First-principles data

LDA run on Ga7Ge9Te8 (R3m) finished: theoretical energy band gap = 0.0 eV
r²SCAN+U run on V2Si4O13 (No. 5) finished: theoretical electronic band gap with the voids filled by Li atoms = 1.47 eV
r²SCAN run on La15TcO16Se4S8 (No. 25), (001) surface finished: specific surface energy = 0.8 J m-2
r²SCAN run on Hf3N4 (Pnma) finished: cell volume per atom = 12 Å^3/atom; vs measured: Hf3N4 (I-43d): volume 10.75 Å³/atom (diffraction)
r²SCAN run on CsK2Nb3O9 (No. 99) finished: cell volume per atom = 15 Å^3/atom
r²SCAN run on Tm2O2Se (No. 164) finished: B0 = 129 GPa
r²SCAN+rVV10 run on LaTeF (No. 194) finished: net magnetic moment μ = 0.0 μ_B/atom
r²SCAN+rVV10 run on In2Nb3HS6 (No. 165) finished: formation energy per atom = -1.0 eV per atom
r²SCAN+rVV10 run on NbW2SeS4Cl (No. 160) finished: net magnetic moment μ = 0.0 μ_B/atom
r²SCAN run on MgAuGa (F-43m) finished: theoretical energy band gap = 0.0 eV
r²SCAN run on Ba2SrH6 (No. 189) finished: cell volume per atom = 17 Å^3/atom
r²SCAN run on La3Ge5 (P-62c) finished: cell volume per atom = 25 Å^3/atom
r²SCAN run on SnSi9 (P21) finished: elastic shear modulus = 62 GPa, Young's modulus = 150 GPa
r²SCAN+D4 run on ScCl2 (No. 194) finished: elastic shear modulus = 16 GPa, Young's modulus = 40 GPa
r²SCAN run on PdHf31O64 (No. 35) finished: cell volume per atom = 11 Å^3/atom
r²SCAN run on Co3GeAs2 (No. 62) finished: decomposition energy (negative if stable) = -3 meV atom⁻¹, electronic density of states at the Fermi level N(EF) = 0.29 per eV per atom
r²SCAN run on LaCuAl3 (No. 107), (100) surface finished: work function Φ = 3.9 eV
r²SCAN run on stage-1 LiC6 finished: B0 = 161 GPa
r²SCAN run on Ba4CuZn3Si19 (No. 161), (10-14) surface finished: specific surface energy = 0.9 J m-2
r²SCAN run on Sr3NiCu3 (No. 12) finished: ρ = 4.88 g/cm³, decomposition energy (negative if stable) = 75 meV atom⁻¹, cohesive energy of the solid = 3.09 eV per atom, electronic density of states at the Fermi level N(EF) = 0.45 per eV per atom
r²SCAN run on Gd2MgNiO6 (No. 14) finished: ρ = 7.53 g/cm³, decomposition energy (negative if stable) = -21 meV atom⁻¹, cohesive energy of the solid = 5.93 eV per atom
r²SCAN+rVV10 run on Cu2GaBTe4 (I-42m), (110) surface finished: specific surface energy = 0.5 J m-2
r²SCAN run on Hf3Zr3Mo4N6S8Br6 (No. 143) finished: formation energy per atom = -1.5 eV per atom
GGA-PBEsol run on Ba2Cu2Ga (No. 71), (100) surface finished: specific surface energy = 0.5 J m-2
r²SCAN run on ε-ZrH2 (I4/mmm) finished: net magnetic moment μ = 0.0 μ_B/atom
HSE06+TS (on r²SCAN+D4's structures) run on chalcostibite CuSbS2 (Pnma), scheme: MBD-FI, parts: layers finished: E_exf (HSE06+TS) = 49.4 meV Å⁻²
r²SCAN run on Y2MgBe2Si2O10 (No. 4) finished: cell volume per atom = 11 Å^3/atom
r²SCAN run on Hf3InN (No. 221), (211) surface finished: specific surface energy = 1.7 J m-2
r²SCAN run on Co2Ni5 (No. 15), (201) surface finished: E_ads(H) from r2SCAN = -0.62 eV, E_ads(S) from r2SCAN = -2.00 eV, r²SCAN adsorption energy difference ΔE_H* − ΔE_S* = 1.39 eV
HSE06 run on TiTaO4 (No. 109) finished: theoretical minimum direct band gap = 1.92 eV
HSE06 run on MoO3 (No. 63) finished: cell volume per atom = 14 Å^3/atom; vs measured: MoO3 (Pnma): volume 12.69 Å³/atom (diffraction)
GGA-PBEsol run on LaAs2 (P21/c), (111) surface finished: work function Φ = 4.1 eV